1. ZnFeSe2 (P-4m2), +2% [001] uniaxial strain, lateral dimensions fixed: rev-vdW-DF2 net moment 0.00 μB/atom
2. HfTi3Si4 (Pm), +2% axial strain in the [010] direction: PET-OMat-S (machine-learned potential) volume 15.7 Å³/atom
3. zinc blende aluminum arsenide (F-43m), under +4.5% shear between [001] and [110]: DFT-PBE (remark: without LO-TO splitting) top optical phonon 351 cm-1; vs measured: unstrained AlAs (zinc blende, F-43m): highest zone-centre phonon = 363 cm⁻¹ (Raman)
4. TiMoH (Cm), (100) plane strained biaxially by -0.8%: DFT-PBE volume 11.4 Å³/atom
5. Ag3Cu3Sn2 (Pmm2), +2% biaxial strain in the (001) plane: WC+SOC density of states within about 0.2 eV of the Fermi level 0.268 states/eV per atom
6. WCr3O8 (Cmmm), (001) plane strained biaxially by +1.6%: DFT-PBEsol longest distance from Cr to its first shell of neighbours 1.982 Å, strain normal to the (001) plane -1.159 %
7. Na3BiSe3 (P213), at a pressure of 2 GPa: DFT-PBEsol calculated band gap 1.70 eV
8. Sb4S3Te3 (C2/m), +1.2% axial strain in the [001] direction: SevenNet-0+D3(BJ) (machine-learned potential) volume 28.4 Å³/atom
9. PdNiSi2 (P21), (010) plane strained biaxially by -1%: DFT-PBE calculated band gap 0.00 eV
10. MoReSe4, sheet, -0.5% in-plane biaxial strain: DFT (LDA) density of states within about 0.2 eV of the Fermi level 0.398 states/eV per atom, energy relative to the unstrained cell 0.746 meV/atom, mean in-plane stress, positive in tension -0.654 N/m
11. Ni2PAsS2 (P21): DFT-PBEsol density of states within about 0.4 eV of the Fermi level 0.510 states/eV per atom
12. Ti2NBr (P-6m2), (0001) plane strained biaxially by +1%: DFT-PBEsol lattice constant a 3.096 Å, lattice constant c 6.439 Å, density 5.892 g/cm³, mean distance to the nearest neighbour 2.304 Å, shortest distance from Br to its first shell of neighbours 2.652 Å, longest distance from Br to its first shell of neighbours 2.652 Å
13. In5AlSb6 (Cm), -0.75% axial strain in the [010] direction: DFT-PBE lattice constant a 24.18 Å, lattice constant b 4.616 Å, lattice constant c 8.059 Å, density 5.216 g/cm³, mean distance to the nearest neighbour 2.811 Å, shortest distance from Sb to its first shell of neighbours 2.718 Å
14. Li2SnWO6 (P4/m), at 2.5 GPa: DFT-PBEsol volume 11.1 Å³/atom
15. Zr5Al2C3 (R-3m), -1% biaxial strain in the (0001) plane: DFT-r2SCAN density of states within about 0.2 eV of the Fermi level 0.252 states/eV per atom
16. TiReS2Se2 (P-6m2), (0001) plane strained biaxially by -2.25%: PBE+D3(BJ) strain normal to the (0001) plane 0.940 %
17. Cr4Ir2O9F2 (C2/m): DFT-r2SCAN net moment 0.59 μB/atom
18. Sr2PbSnO6 (I4/m): DFT-PBE density 6.806 g/cm³, mean distance to the nearest neighbour 2.203 Å, lattice constant a 5.834 Å, lattice constant c 8.561 Å, mean distance from the Pb site to its 6 nearest neighbours 2.189 Å
19. WSSe (P-6m2), with the lattice vectors of ReSSe: optB88-vdW calculated band gap 0.82 eV; vs measured: WSSe (P3m1): optical gap = 1.89 eV (film, 1 layer, 4 K, reflectance contrast and photoluminescence)
20. PtNi3Ge2Si2 (Pm): PET-OMat-S (machine-learned potential) lowest optical phonon at the zone centre (negative if imaginary) 88.62 cm⁻¹
21. CoAl5 (R-3c): PET-OMat-S (machine-learned potential) volume 14.6 Å³/atom
22. GeSb2S2Te2, sheet, +0.8% in-plane biaxial strain: HSE06@PBE calculated smallest direct gap 1.451 eV
23. TaN (P63/mmc): DFT-r2SCAN volume 10.8 Å³/atom; vs measured: volume = 9.89 Å³/atom (diffraction)
24. NaCu2Br3 (Cmcm): DFT-PBEsol volume 25.1 Å³/atom
25. BaCaHf2O6 (P4/mmm): DFT-PBEsol density 7.513 g/cm³, mean distance to the nearest neighbour 2.214 Å, lattice constant a 4.115 Å, mean distance from the Hf site to its 6 nearest neighbours 2.058 Å
26. SrPbCl4 (R-3m): DFT (LDA) (remark: without LO-TO splitting) top optical phonon 194 cm-1
27. La2FeAlO6 (P4/mmm), at a pressure of 6 GPa: DFT-PBE lattice constant a 3.785 Å, lattice constant c 7.631 Å, density 6.935 g/cm³, mean distance to the nearest neighbour 2.044 Å, shortest distance from La to its first shell of neighbours 2.677 Å, longest distance from La to its first shell of neighbours 2.689 Å
28. In2PAs (P3m1): DFT (LDA) (remark: without LO-TO splitting) top optical phonon 311 cm-1
29. TaNbO4 (Cmmm): LAK (remark: doubtful: it includes the strain energy of another functional's geometry) energy of formation -2.79 eV/atom
30. GaVS2Se2 (P-4m2), -4.5% biaxial (001) strain at constant perpendicular cell length: DFT (LDA) calculated band gap 0.00 eV
31. tin(IV) sulfide (SnS2), sheet, +0.75% in-plane biaxial strain: DFT-PBEsol electron affinity 5.24 eV
32. Ga2SeS, sheet: PBE+D3 (remark: without LO-TO splitting) top optical phonon 331 cm-1